At the optB86b-vdW level, hexagonal F2HNa (space group P6_3/mmc) shows a formation energy of -2.06 eV/atom. Experiment gives F2HNa (R-3m) a formation enthalpy of -216.6 kcal/mol (298 K).
At the DFT-r2SCAN level, tetragonal K4NaO3Rb (space group P4/nmm) shows a formation energy of -1.15 eV/atom.
According to DFT-r2SCAN, orthorhombic CoMnP2 (space group Pmc2_1) has a formation energy of -0.53 eV/atom.
At the DFT-PBE level, cubic PtV2 (space group Fm-3m) shows a formation energy of 0.20 eV/atom.
At the DFT-r2SCAN level, orthorhombic Pt3Si (space group Pnma) shows a formation energy of -0.53 eV/atom. As measured, Pt3Si (phase not stated) has a formation enthalpy of -211 kJ/mol (298 K).
According to r2SCAN+rVV10, orthorhombic NNaO3 (space group Pnma) has a formation energy of -1.03 eV/atom. Experiment gives NNaO3 (R-3c) a formation enthalpy of -467.9 kJ/mol (298 K).
According to r2SCAN+rVV10, tetragonal FK2O3Ta (space group I4mm) has a formation energy of -2.96 eV/atom.
According to r2SCAN+rVV10, monoclinic CrF3Na (space group C2/c) has a formation energy of -2.80 eV/atom.
According to r2SCAN+rVV10, triclinic ClFO2 (space group P1) has a formation energy of -0.30 eV/atom.
At the DFT-r2SCAN level, hexagonal Au3Ho (space group P6_3/mmc) shows a formation energy of -0.75 eV/atom.
According to r2SCAN+U, cubic BaBiFeO6Sr (space group F-43m) has a formation energy of -2.16 eV/atom.
At the DFT-r2SCAN level, tetragonal Cs2F5Mn (space group P4/mmm) shows a formation energy of -3.04 eV/atom.
At the DFT-r2SCAN level, tetragonal C2Co5Mg2Ni (space group P4/mmm) shows a formation energy of 0.02 eV/atom.
According to DFT-r2SCAN, Cs3InSn4 (space group Cmc21) has a formation energy of -0.33 eV/atom.
At the DFT-r2SCAN level, orthorhombic Ba2H6Pt (space group Cmce) shows a formation energy of -0.60 eV/atom.
At the DFT-PBE level, rhombohedral B2FeHfO6 (space group R-3) shows a formation energy of -2.38 eV/atom.
At the DFT-PBE level, antifluorite Li2S shows a formation energy of -1.36 eV/atom. Experiment gives it a formation enthalpy of -441.4 kJ/mol (298 K).
According to r2SCAN+rVV10, rhombohedral AsNa3S3 (space group R3c) has a formation energy of -1.01 eV/atom.
According to DFT-PBE, tetragonal CdF4Hg (space group I4_1/amd) has a formation energy of -1.78 eV/atom.
At the DFT-r2SCAN level, orthorhombic BeCu2Mg2Si (space group Ama2) shows a formation energy of -0.17 eV/atom.
At the DFT-r2SCAN level, triclinic P4Ru (space group P-1) shows a formation energy of -0.52 eV/atom.
According to r2SCAN+D4, triclinic Cl10N2S2Si5 (space group P1) has a formation energy of -1.29 eV/atom.
At the r2SCAN+rVV10 level, monoclinic Bi3Ni4S3 (space group P2_1/m) shows a formation energy of -0.32 eV/atom.
At the DFT-r2SCAN level, rhombohedral Ca2Ir3Si (space group R-3m) shows a formation energy of -0.69 eV/atom.